DFT results

Compound & Symmetry & Case & Method & Remark & Enthalpy of formation [eV per atom] & experiment \\
\hline
Al₃CuAg₂WMo & Pm & 2/2 superlattice & DFT (r2SCAN) & - & 0.19 & - \\
RhCoZr₄ & P4/nmm & 2/2 superlattice & DFT-PBEsol & - & -0.38 & - \\
ZrNb2MoS8 & Cm & - & rev-vdW-DF2 & - & -1.20 & - \\
aluminum monotelluride (AlTe) & Fm3̄m & - & SevenNet-0 (machine-learned potential) & - & -0.16 & - \\
IrGe & P6₃/mmc & - & optB88-vdW & doubtful: it includes the strain energy of another functional's geometry & -0.23 & IrGe (Pnma): formation enthalpy = -66.2 kJ/mol, or -0.343 eV per atom (by direct synthesis calorimetry) \\
Hf2Sc4CuAu & Pmmm & 1 + 1 superlattice & hybrid DFT (HSE06) & doubtful: it includes the strain energy of another functional's geometry & -0.23 & - \\
ZnAsP & R3m & - & DFT-PBEsol & - & 0.14 & - \\
CdTiAlGa & Pmmm & 1 + 1 superlattice & DFT (r2SCAN) & - & -0.25 & - \\
ordered MgPtAl₀.₅Ga₀.₅ & P3̄m1 & 2/2 superlattice & hybrid DFT (HSE06) & doubtful: it includes the strain energy of another functional's geometry & -0.85 & - \\
ordered Y₃Ru₂Zn₀.₅Cd₀.₅ & P4/mmm & 1/1 superlattice & DFT (r2SCAN) & - & -0.40 & - \\
AlB2-type HfB2 & P6/mmm & - & PET-OMat-S (machine-learned potential) & - & -1.00 & formation enthalpy = -336.1 kJ/mol (298 K) \\
MgAlGaSe4 & P2 & 2 + 2 superlattice & DFT-PBEsol & - & -0.84 & - \\
ordered Zr₂Te₀.₂₅Se₀.₅S₀.₂₅ & Cm & 1/1 superlattice & DFT-PBEsol & - & -0.88 & - \\
LiBSe2 & I-42d & - & RPA@r2SCAN & - & -0.71 & - \\
NiCoVSi₃ & R3m & - & mBEEF & doubtful: it includes the strain energy of another functional's geometry & -0.40 & - \\
sodium metasilicate (Na₂SiO₃) & Cmc2₁ & - & DFT (LDA) & - & -2.66 & formation enthalpy = -363 kcal/mol, or -2.62 eV/atom (298 K) \\
Li2TaNbO4 & P-3m1 & 2 + 2 superlattice & MACE-MPA-0 (machine-learned potential) & - & -2.42 & - \\
ordered Mg₀.₂₅Hg₀.₂₅Cd₀.₅Se & P222₁ & 2/2 superlattice & DFT (r2SCAN) & - & -0.80 & - \\
Ba₂HFI₂ & P4̄m2 & 1/1 superlattice & WC & doubtful: it includes the strain energy of another functional's geometry & -2.18 & - \\
MgAgCaSr & Pm & 1/1 superlattice & DFT-PBEsol & - & -0.14 & - \\
AlW₂Nb & P4/mmm & - & hybrid DFT (HSE06) & - & 0.08 & - \\
CaHfSb2 & R-3m & - & SCAN & doubtful: it includes the strain energy of another functional's geometry & -0.79 & - \\
ordered ZnS₀.₅Se₀.₂₅Te₀.₂₅ & I4̄ & - & SevenNet-0 (machine-learned potential) & - & -0.67 & - \\
Ti6WIr5 & Cmmm & - & DFT (r2SCAN) & - & -0.83 & - \\
ordered InP₀.₅As₀.₂₅Sb₀.₂₅ & I4̄ & - & SevenNet-0 (machine-learned potential) & - & -0.17 & - \\
HfSc2Au & P4/mmm & - & hybrid DFT (HSE06) & doubtful: it includes the strain energy of another functional's geometry & -0.36 & - \\
Sn₂Ti₄CP & P6̄m2 & 2/2 superlattice & DFT (r2SCAN) & - & -0.79 & - \\
PtPdYb₂Sb₂ & P4̄m2 & 1/1 superlattice & hybrid DFT (HSE06) & - & -0.95 & - \\
TiNb2 & Cmcm & - & DFT-PBEsol & - & 0.04 & - \\
Cu3Au-type Pt₃Ti & - & - & RPA@r2SCAN & - & -0.88 & - \\
Cu₂AuS₂ & I4/mmm & - & MS0 & - & 0.01 & - \\
ordered Zr₀.₅Ti₀.₅Al₃ & P4/nmm & 2/2 superlattice & DFT-PBEsol & - & -0.46 & - \\